Calculated properties

According to r²SCAN, SrTa₂O₆ in Pbam has a compression modulus of 135 GPa. According to r²SCAN, Ti₃SnO in Cmcm has a compression modulus of 146 GPa. At the GGA-PBEsol level, A15 Nb₃Te shows a compression modulus of 184 GPa. At the r²SCAN level, thortveitite-type Yb₂Si₂O₇ shows a compression modulus of 156 GPa. Experimentally, Yb2Si2O7 (C2/m) has a bulk modulus of 141 GPa. According to r2SCAN+U, MgNiGe₂O₆ in C2/c has a compression modulus of 139 GPa. At the r²SCAN level, NbW₇ in P4/mmm shows a compression modulus of 300 GPa. According to r²SCAN, LaGaGe₂O₇ in P2₁/c has a compression modulus of 140 GPa. According to r²SCAN, TiPd₄In₃ in I4/mmm has a compression modulus of 143 GPa. At the r²SCAN level, Pd₃Ga in I4/mmm shows a compression modulus of 177 GPa. At the GGA-PBEsol level, Pd₂B in Pnnm shows a compression modulus of 200 GPa. According to r2SCAN+rVV10, Sm16RuZn7Sb32 in I-42m has a compression modulus of 68 GPa. According to r²SCAN, ScPd6Sn in P4/mmm has a compression modulus of 164 GPa. According to r²SCAN, LaPd2Zn9 in I41/amd has a compression modulus of 103 GPa. At the r²SCAN level, Pd3Sn2P in Cmc21 shows a compression modulus of 118 GPa. At the GGA-PBEsol level, HfRh₃B in Pm-3m shows a compression modulus of 247 GPa. According to r2SCAN+rVV10, Ta₂S₃ in P2₁/m has a compression modulus of 106 GPa. At the LDA level, L12 ScGa₃ in Pm-3m shows a compression modulus of 91 GPa. At the r2SCAN+rVV10 level, Zn3Te2S in Cc shows a compression modulus of 60 GPa. According to r²SCAN, Sc4SeS4 in I4/m has a compression modulus of 83 GPa. At the r2SCAN+rVV10 level, HgMnCl₄ in P2/m shows a compression modulus of 24 GPa. According to r2SCAN+rVV10, Sc₆Pt₅ in I4/mmm has a compression modulus of 132 GPa. According to r²SCAN, Ca₇CdHf₁₂O₃₂ in Cm has a compression modulus of 127 GPa. According to r²SCAN, SrMg₁₆Al₁₂ in I-43m has a compression modulus of 53 GPa. At the r2SCAN+U level, Co₁₅Sn(CO₃)₁₆ in R-3 shows a compression modulus of 126 GPa.